Crystal & Space group & Case & Method & Remark & Result & measured \\
\hline
cubic HfO2 & Fm-3m & - & PBE & - & crystal density 10.55 g/cm³; nearest-neighbor distance averaged over all atoms 2.207 Å; unit-cell edge length a 5.098 Å; closest interatomic contact involving hafnium 2.207 Å & density 10.43 g/cm³ (cubic), a = 5.11 Å (cubic) \\
face-centered cubic Co & - & - & SCAN & - & average DOS within approximately ±0.2 eV of the Fermi level 0.593 states/eV per atom; average electron speed at the Fermi level 5.550 10⁵ m/s; degree of spin polarisation around EF -56.53 %; largest local spin magnetic moment μ_spin 1.911 Bohr magnetons & Co (cubic close-packed (fcc), nanocrystalline, Fm-3m): ordered moment 1.8 μB (film, 21.6 nm, for Co, 300 K, SQUID magnetometry) \\
H2CdO2 & Cm, monoclinic & +2% uniaxial strain along [100], other dimensions held & PBEsol & - & energy relative to the unstrained structure 0.936 meV per atom; stress along the uniaxial loading direction (positive for tension) 1.688 GPa & - \\
ZnMn7O12 & R-3, rhombohedral & - & PBE+U & - & magnetic moment per atom 1.35 Bohr magnetons per atom & - \\
ordered Mg0.5Zn0.5O & R-3m, rhombohedral & +1.6% biaxial strain in the (0001) plane & rigid-ion Morse (force field) & - & min. optical phonon freq. at Γ (imag. as negative) 183.4 cm⁻¹ & - \\
GeSnS2Se2 & - & 2D sheet, +1.2% biaxial strain in its plane & PET-OMAD-S (machine-learned potential) & without LO-TO splitting & ω_max(Γ) 332 cm⁻¹ & - \\
Mo4SSe7 & Cm & - & vdW-DF & - & theoretical bandgap energy 0.84 eV & - \\
ordered Sn0.875Si0.125 & P-43m, cubic & - & PET-MAD-S 1.6 (machine-learned potential) & - & V/N 33.3 Å3/atom & - \\
WCaSr2O6 & Fm-3m, cubic & at 2 GPa & PET-MAD-S 1.6+D3(BJ) (machine-learned potential) & - & V/N 13.7 Å3/atom & WCaSr2O6 (P21/c) at ambient pressure: volume 13.84 Å³/atom (293 K, diffraction) \\
ordered Hf0.5Ti0.5S2 & P-4m2, tetragonal & - & MACE-MPA-0 (machine-learned potential) & - & E_form -1.12 eV/atom & - \\
HfTiSi & P6_3/mmc, hexagonal & - & WC & - & E_form -0.62 eV/atom & - \\
Si8Ge7C & F-43m, cubic & +1% biaxial strain in the (001) plane & PBEsol & - & crystal density 3.862 g/cm³; nearest-neighbor distance averaged over all atoms 2.270 Å; minimum first-shell coordination distance d_min of Ge 2.355 Å; d_max from Ge to its first coordination shell 2.453 Å; lattice strain perpendicular to the (001) planes -0.855 % & - \\
HfWO5 & Pmn21 & -1% uniaxial strain along [001] & r2SCAN & - & electron effective mass 0.81 m_0 & - \\
In4GeO8 & C2/m, monoclinic & - & HSE06@PBE & - & theoretical lowest direct bandgap 2.840 eV & - \\
ordered Ta1.5Nb0.5O5 & Pm, monoclinic & +3% biaxial strain in the (100) plane & PBEsol & - & unit-cell edge length a 3.763 Å; cell parameter along the b axis 3.977 Å; cell parameter along the c axis 13.41 Å; crystal density 6.585 g/cm³; nearest-neighbor distance averaged over all atoms 1.953 Å; minimum first-shell coordination distance d_min of Nb 1.907 Å & - \\
SnCo2Li & Fm-3m, cubic & - & BLYP & - & Poisson's ratio (Hill) 0.281; polycrystalline longitudinal sound velocity 5.017 km s⁻¹; polycrystalline shear wave velocity 2.770 km s⁻¹; Debye temperature from elastic constants 383.7 K & - \\